Calculated properties

Calculations on ScGaAl2O6 in R3 (+3.6% biaxial strain in the (10-10) plane) with CHGNet 0.3.0 (machine-learned potential) yield a volume of 10.3 Å³/atom.

With rev-vdW-DF2, we obtain for Ge₂Al₂S₅ in P3̄m1 a volume of 19.0 Å³/atom.

With rigid-ion Morse (force field), we obtain for Zn₂SnGeO₆ in R3 (+1% isotropic strain within the (0001) plane) a volume of 10.3 Å³/atom.

With SevenNet-0 (machine-learned potential), we obtain for NaLiNb₂S₆ in R32 a volume of 21.0 Å³/atom.

Calculations on Ta₃Nb₃C₂N₄ in Pm (biaxially strained by -1.5% in the (010) plane, cell otherwise fixed) with GGA-PBEsol yield a density of states within about 0.4 eV of the Fermi level of 0.236 states/eV per atom.

With PET-OMat-S (machine-learned potential), we obtain for InAlGa2S6 in Cm (+1.5% uniaxial strain along [010], other dimensions held) an energy relative to the unstrained cell of 2.000 meV/atom and a uniaxial stress, positive in tension of 2.014 GPa.

Calculations on V2GaO4 in Fd-3m (-2% biaxial strain in the (110) plane) with LDA yield a density of states within about 0.4 eV of the Fermi level of 0.655 states/eV per atom, an energy relative to the unstrained cell of 6.897 meV/atom and a mean in-plane stress, positive in tension of -5.442 GPa.

Calculations on PbZnSSe in Amm2 with GGA-PBE yield a density of states within about 0.2 eV of the Fermi level of 0.270 states/eV per atom and a mean Fermi velocity of 3.549 10⁵ m/s.

With r2SCAN+D3(BJ)-ATM, we obtain for an ultrathin sheet of gallium(II) selenide (uniaxial strain of +3% in the sheet plane, transverse to the shortest primitive vector, no Poisson relaxation) an energy relative to the unstrained cell of 6.828 meV/atom and a uniaxial stress, positive in tension of 2.322 N/m.

Calculations on a sheet of HfSSe (-1% biaxial strain in its plane) with r²SCAN yield an energy relative to the unstrained cell of 2.677 meV/atom and a mean in-plane stress, positive in tension of -1.034 N/m.

As measured, unstrained LaAlO3 (perovskite, R-3c) has a static permittivity of 23.4 (at microwave frequency). With LDA, we obtain for rhombohedral perovskite LAO (under uniaxial strain of +0.8% in the [11̄00] direction) a static dielectric constant of 25.2.

When unstrained GaFeO3 (Pc2_1n, Pna21) is measured, the ordered moment is 3.9 μB (for Fe, Fe1 site). Calculations on GaFeO₃ in R3c (using the InFeO₃ cell parameters) with SCAN yield a largest spin moment on one atom of 4.149 μB.

With GGA-PBEsol, we obtain for AlTiNbO6 in P42nm (+1% uniaxial strain along [110]) a volume of 10.4 Å³/atom.

With PET-MAD-S 1.6 (machine-learned potential), we obtain for Ti₂HfCN₂ in Imm2 (under uniaxial strain of -1% in the [100] direction) a volume of 10.5 Å³/atom.

Measurements on WO3 (P21/c) find a band gap of 2.7 eV (indirect). Calculations on tetragonal WO3 in P4/ncc with GGA-PBEsol yield a computed band gap of 1.04 eV.

With GGA-PBEsol, we obtain for Ga₂Al₃PAs₄ in I4̄m2 a volume of 22.3 Å³/atom.

Experiment gives ZnS (8-layer polytype, P63mc) a volume of 19.71 Å³/atom (diffraction). Calculations on rock-salt zinc sulphide with GGA-PBEsol yield a volume of 15.8 Å³/atom.

With GGA-PBE, we obtain for Pb₂HfTiO₆ in Pmm2 (remark: doubtful) an electron effective mass of 1.16 m_e.

Calculations on Sc2Ni2N3Cl3 in P-6m2 with GGA-PBE yield a volume of 15.2 Å³/atom.

With GGA-PBE, we obtain for NiSiN2 in P3m1 (+3% shear strain between [11-20] and [0001]) a density of states at the Fermi level of 0.601 states/eV per atom and a mean Fermi velocity of 2.528 10⁵ m/s.

With r²SCAN, we obtain for CsAgF₃ in I4/mcm (+1.6% isotropic strain within the (001) plane) a strain normal to the (001) plane of -1.200 %.

With PET-OMat-S (machine-learned potential), we obtain for Co₂Ni₃Si₁₀ in Immm a lowest optical phonon at the zone centre (negative if imaginary) of 88.84 cm⁻¹.

Experiment gives unstrained FeB (Pnma) a band gap of 0 eV (a metal, no gap). With WC, we obtain for iron monoboride in Pnma (under uniaxial strain of -1.2% in the [010] direction) a computed band gap of 0.00 eV.

Calculations on Cs₂NaCoF₆ in R3̄m with GGA-PBEsol yield a magnetic moment of 0.40 μB/atom.